half-Heusler ZrCoSb in F-43m by r2SCAN meta-GGA -> cell volume per atom 18.6 A^3/atom
LaSc2Zn in P4/mmm by DFT (PBEsol) -> cell volume per atom 23.2 A^3/atom
ordered InP0.25Sb0.75 in R3m, -4.5% isotropic strain within the (0001) plane by PET-OMAD-S (machine-learned potential) -> cell volume per atom 30.3 A^3/atom
Pd6Ge2Si in P-6 by r2SCAN meta-GGA -> cell volume per atom 14.8 A^3/atom
Te2AsPSe in C2/m by PET-OMAD-S+D3(BJ) (machine-learned potential) -> cell volume per atom 23.1 A^3/atom
Ca3PbF8 in Pm-3m, +0.8% isotropic strain within the (001) plane by PET-OMAD-S (machine-learned potential) -> cell volume per atom 14.4 A^3/atom
HfTaVSi6 in P2 by HSE06 hybrid DFT -> cell volume per atom 14.3 A^3/atom
CuAu-ordered Ga0.5Al0.5As in P-4m2 by DFT (PBEsol) -> cell volume per atom 22.8 A^3/atom
Lu2N in R-3m by r2SCAN+D3(BJ) -> cell volume per atom 18.4 A^3/atom
ordered Cd0.5Zn0.5S0.25Te0.75 in P3m1 by r2SCAN meta-GGA -> cell volume per atom 29.5 A^3/atom
SnMoSe4 in Cm by rVV10 -> cell volume per atom 24.5 A^3/atom
Hf2AuC in R3m by optPBE-vdW -> cell volume per atom 16.7 A^3/atom
Ag4SnSb in C2/m by DFT (PBEsol) -> cell volume per atom 19.9 A^3/atom
MnCuGa in P63/mmc, +2.4% biaxial strain in the (11-20) plane by r2SCAN meta-GGA -> cell volume per atom 14.0 A^3/atom
BSe in R-3m, +1% biaxial strain in the (0001) plane by r2SCAN+rVV10 -> cell volume per atom 16.5 A^3/atom
V4PdPt in P2/m by vdW-DF2 -> cell volume per atom 15.0 A^3/atom
ordered Zr0.5Ti0.5MoSi2 in Pm by DFT (PBEsol) -> cell volume per atom 14.9 A^3/atom
Ba4Y3LuO10 in Cm by r2SCAN meta-GGA -> cell volume per atom 18.4 A^3/atom
MgScPtCu in F-43m by DFT-LDA -> cell volume per atom 15.5 A^3/atom
Ag2CdSiSe3Te in Cm, -3% biaxial strain in the (100) plane by PET-OMAD-S (machine-learned potential) -> cell volume per atom 25.4 A^3/atom
TiMoInC in P-6m2 by r2SCAN+SOC -> cell volume per atom 14.6 A^3/atom
Cu2ZnSnS4 in I-4 by r2SCAN meta-GGA -> cell volume per atom 19.8 A^3/atom; vs observed: volume 20.02 Å³/atom (293 K, diffraction)
GaAs in I4mm by r2SCAN meta-GGA -> cell volume per atom 20.3 A^3/atom; vs observed: GaAs (F-43m): volume 22.59 Å³/atom (diffraction)
Ca2AuMg in P4/mmm by MACE-MPA-0 (machine-learned potential) -> cell volume per atom 27.1 A^3/atom